1. CaTi$_2$O$_4$ in I4$_1$/a: r2SCAN+U atomic volume 12.6 Å3/atom [experiment: CaTi2O4 (Cmcm): volume 10.87 Å³/atom (diffraction)]
2. K2MnV2O7 in P-421m: r2SCAN+U largest atom-resolved magnetic moment 4.01 μ_B, magnetization 0.00 T, energy by which FM order is favored over the best competing order -1 meV per magnetic atom
3. Fe$_5$Si$_3$ in Pbam, (041) facet: DFT-r2SCAN vacuum work function 4.64 eV
4. Bi2NiO5 in C2/c: r2SCAN+U+rVV10 net spin moment 0.00 μB per atom
5. Zr2GeO2 in P-3m1: DFT-r2SCAN atomic volume 14.9 Å3/atom
6. ScNbMn$_4$ in R3m, (12$\bar{3}$2) facet: r2SCAN+rVV10 surface energy 2.18 J/m²
7. CrRh$_3$O$_6$ in P2/c: r2SCAN+U theoretical band-gap energy 1.10 eV
8. Sc$_3$NbN$_4$ in I4/mmm: DFT-r2SCAN atomic volume 11.0 Å3/atom
9. Cu2SnO5 in C2/c: r2SCAN+rVV10 atomic volume 10.6 Å3/atom
10. ZnFeO$_2$ in Fdd2, start: HSE06: spin-polarised G0W0 from HSE06 onset of empty d states above E$_C$ in HSE06-based G0W0 2.98 eV
11. Cr$_2$SiO$_6$ in P4$_2$/mnm: DFT-HSE06 theoretical band-gap energy 1.25 eV
12. AlNb$_2$N$_3$ in P6$_3$/mmc: DFT-r2SCAN mass per unit volume 7.10 g/cc, decomposition energy ΔE$_d$ (compound minus competing phases) 59 meV per atom, cohesive energy 6.51 eV/atom, total density of states (TDOS) at E$_F$ 0.02 per eV per atom
13. Tl2GeS3 in Cmc21: DFT-r2SCAN mass per unit volume 5.40 g/cc, decomposition energy ΔE$_d$ (compound minus competing phases) 67 meV per atom, cohesive energy 3.26 eV/atom [experiment: Tl2GeS3 (triclinic, P-1): density 5.95 g/cm³ (calculated from measured cell, X-ray)]
14. Gd$_2$PdAuSe$_5$ in P2$_1$/c: r2SCAN+rVV10 E$_f$ -1.22 eV/atom
15. K$_2$CuBi in Cmcm: DFT-r2SCAN K$_0$ 18 GPa
16. Li$_2$NbO$_3$ in Immm: DFT-r2SCAN atomic volume 9.1 Å3/atom
17. BaNiInO$_4$ in P$\bar{1}$: r2SCAN+U largest atom-resolved magnetic moment 1.06 μ_B, magnetization 0.00 T, energy by which FM order is favored over the best competing order -6 meV per magnetic atom
18. WCo$_4$IrB$_2$ in P2$_1$/m: DFT-r2SCAN atomic volume 10.3 Å3/atom
19. Rh$_3$Te$_8$ in R$\bar{3}$: DFT-r2SCAN exothermicity of reaction with solid S 0.14 eV per S atom
20. Fe$_6$CoPt in Pm$\bar{3}$, double counting: fixed, bands: r2scan, kelvin: 600: r2SCAN+DMFT at 600 K with a fixed double counting, paramagnetic paramagnetic DMFT band gap 0.0 eV, largest long-lived local moment along one axis in paramagnetic DMFT 1.96 μ_B, largest DMFT instantaneous on-site magnetic moment (z component) 2.47 μ_B
21. Y$_2$MgRuO$_6$ in P2$_1$/c: DFT-r2SCAN largest atom-resolved magnetic moment 1.13 μ_B, magnetization 0.00 T, energy by which FM order is favored over the best competing order -3.7 meV per magnetic atom
22. WNi$_3$P$_5$ in Pmn2$_1$: r2SCAN+rVV10 mass per unit volume 7.20 g/cc, decomposition energy ΔE$_d$ (compound minus competing phases) 39 meV per atom, cohesive energy 4.99 eV/atom, total density of states (TDOS) at E$_F$ 0.30 per eV per atom
23. CoInF$_7$ in P1: r2SCAN+U+rVV10 largest atom-resolved magnetic moment 3.15 μ_B, magnetization 0.00 T, energy by which FM order is favored over the best competing order -30 meV per magnetic atom
24. β-AgVO$_3$ in Cm, spin-paired calculation: r2SCAN+U+rVV10 E$_f$ -1.72 eV/atom